L12 MnPt3 (Pm-3m): calculated and measured properties

Volume: calculated: revPBE 15.41 Å³/atom; rev-vdW-DF2 14.87 Å³/atom; MS2 14.51 Å³/atom; AM05 14.41 Å³/atom; DFT (LDA) 14.15 Å³/atom; BLYP 16.02 Å³/atom; OFR2 14.66 Å³/atom; DFT-HSE06 15.04 Å³/atom; DFT-r2SCAN 14.94 Å³/atom; WC 14.68 Å³/atom; DFT-PBE 15.14 Å³/atom; PET-OMat-S (machine-learned potential) 15.09 Å³/atom; HSE12s 15.14 Å³/atom; DFT-PBEsol 14.51 Å³/atom | measured: 14.83 Å³/atom (diffraction); 14.80 Å³/atom (diffraction)
Lattice constant a: calculated: DFT-r2SCAN 3.909 Å; DFT (LDA) 3.838 Å; DFT-PBE 3.926 Å; DFT-PBEsol 3.872 Å | measured: 3.9 Å (diffraction); 3.89 Å (Cu3Au type, X-ray diffraction)
Net moment: calculated: revTPSS 1.067 μB/atom; SCAN 1.138 μB/atom; DFT-r2SCAN 1.148 μB/atom; MS2 1.081 μB/atom; optB86b-vdW 1.048 μB/atom; TPSS 1.066 μB/atom; vdW-DF-cx 1.05 μB/atom; OFR2 1.059 μB/atom; DFT-PBEsol 1.048 μB/atom; LDA+SOC 1.018 μB/atom; DFT-PBE 1.058 μB/atom; DFT-HSE06 1.265 μB/atom; HLE17 1.238 μB/atom; DFT (LDA) 1.023 μB/atom | measured: 1.01 μB (saturation moment per atom); 1.03 μB (saturation moment per atom, Cu3Au type, 77 K)